Compound  Symmetry  Case  Method  Remark  Result  experimental value
Cd6SeTe5  Cm  -  HSE06@PBE  -  calculated band gap 1.3 eV  -
MgCd2ZnS4  I-4  -  GGA-PBEsol  -  formation energy from the elements -0.9 eV/atom  -
ZnCdSn2O6  R3  -  MACE-MPA-0 (machine-learned potential)  -  shear modulus (VRH average) 35.58 GPa; aggregate Young's modulus Y (VRH) 97.75 GPa; maximum zone-centre phonon frequency ω_max of the modelled cell 585.1 cm-1; alloy formation enthalpy from the R-3 parent compounds CdSnO3 and ZnSnO3 7.639 meV atom⁻¹; Voigt-Reuss-Hill Poisson ratio ν_VRH 0.374; longitudinal wave velocity of the polycrystalline aggregate 5.129 km/s  -
CdHg2Te3  Imm2  -  Stillinger-Weber (force field)  -  volume per atom 34 Å3/atom  -
TiSiC2(11-20)  R3m  7.9 Å film  PET-MAD-S 1.6+D3(BJ) (machine-learned potential)  -  specific surface energy 2.4 J/m2  -
ordered In0.5Ga0.5Se0.5Te0.5  R3m  2D slab, 1 layer  PET-OMat-S (machine-learned potential)  doubtful: it includes the strain energy of another functional's geometry  formation energy from the elements -0.4 eV/atom  -
ordered HfSn0.5Si0.5O4  Cmm2  neutral missing O atom (site 4 of 4), 24-atom cell, from the pure elements  MACE-MPA-0 (machine-learned potential)  -  E_form 4.1 eV  -
Ga8Se5S3  P3m1  -  PBE0@PBE  -  calculated maximum gap around the Fermi energy 2.295 eV; calculated E_gap (HOMO-LUMO) 2.295 eV  -
TiAl4(100)  C2/m  7.2 Å film  GGA-PBE  -  DOS within ~0.2 eV of EF 0.737 states/eV per atom  -
HfTiSi2O8  I-4m2  neutral Si vacancy (site 1 of 2), 36-atom cell  GGA-PBEsol  doubtful  cell spin magnetic moment 4 μB; maximum local spin moment 1.014 μB  -
ordered Cd0.5Hg0.5S(100)  Pmn21  6.2 Å film  PET-MAD-S 1.6 (machine-learned potential)  -  specific surface energy 0.3 J/m2  -
MoRu(11-20)  P-6m2  6.8 Å film  PET-OMat-S (machine-learned potential)  -  specific surface energy 2.6 J/m2  -
ordered Sc0.6In0.2Al0.2N(010)  Imm2  4.5 Å film  r²SCAN  -  calculated smallest direct gap 1.567 eV  -
HfW3Al2C2  P3m1  neutral antisite W on the Hf sublattice, 32-atom cell, from the pure elements  PET-MAD-S 1.6 (machine-learned potential)  -  E_form 1.6 eV  -
Ni3Fe(100)  I4/mmm  3.5 Å film  DFT-LDA  -  magnetic moment 1.2 μB per atom  -
TlGaS2  P3m1  -  PBE+D3(BJ)  -  volume per atom 24 Å3/atom  -
YSc3HfZrO10  Cm  -  SevenNet-0 (machine-learned potential)  -  volume per atom 14 Å3/atom  -
TaMoS2Se2  P3m1  P dopant on a Se site (next to 3 Mo), 1 in 8  rVV10  -  ΔE_sub 1.1 eV  -
TaVN2(11-20)  P-6m2  4.3 Å film  GGA-PBE  -  specific surface energy 3.0 J/m2  -
ordered GeS1.4Se0.6  P3m1  -  r2SCAN+D3(BJ)-ATM  doubtful  DOS within ~0.4 eV of EF 0.118 states/eV per atom  -
LaY  P3m1  K substituting for La (site 1 of 2), 7.14% K  GGA-PBE  -  DOS within ~0.4 eV of EF 1.558 states/eV per atom  -
half-Heusler LuPtBi  F-43m  (110) surface, 4.7 Å film  MACE-MPA-0 (machine-learned potential)  -  specific surface energy 0.8 J/m2  -
ordered Ga0.5Al0.5Sb  Pm  -  GGA-PBEsol  -  lattice parameter a 7.493 Å; length of lattice vector b 4.347 Å; unit cell dimension c 10.60 Å  -
ordered LiGaSi0.5Ge0.5  P-4m2  -  SCAN  -  DOS within ~0.4 eV of EF 0.038 states/eV per atom  -
ordered Hf0.75Zr0.25Se2  -  2D slab  rev-vdW-DF2  -  harmonic average of the effective mass of holes over crystal directions 0.180 mₑ  -
ordered Ge0.5Si0.5O2(100)  P21  4.4 Å film  HSE06@PBE  -  ionization energy 9.7 eV  -
tetragonal tungsten silicide  -  -  r²SCAN  -  DOS within ~0.2 eV of EF 0.069 states/eV per atom  -
ferroelectric LiTaO3  R3c  -  CHGNet 0.3.0 (machine-learned potential)  -  volume per atom 11 Å3/atom  volume 10.56 Å³/atom (diffraction)
ordered Si0.5Ge0.25Sn0.25(11-20)  R3m  8.3 Å film, hydrogen-capped  r²SCAN  -  z_max − z_min of the non-H nuclei in the slab 6.334 Å; minimum interatomic distance excluding H atoms 2.391 Å  -
zinc-blende Sn0.5Ge0.5  -  -  GFN1-xTB (tight binding)  -  volume per atom 28 Å3/atom  -
iridium disulphide (IrS2)  Pnma  As dopant on a S site (site 4 of 4), 1 in 32  r²SCAN  doubtful: it includes the strain energy of another functional's geometry  ΔE_sub 1.0 eV  -
ordered In0.5Ga0.5N  P3m1  P dopant on a N site (site 3 of 6), 1 in 18  GGA-PBEsol  -  ΔE_sub 0.9 eV  -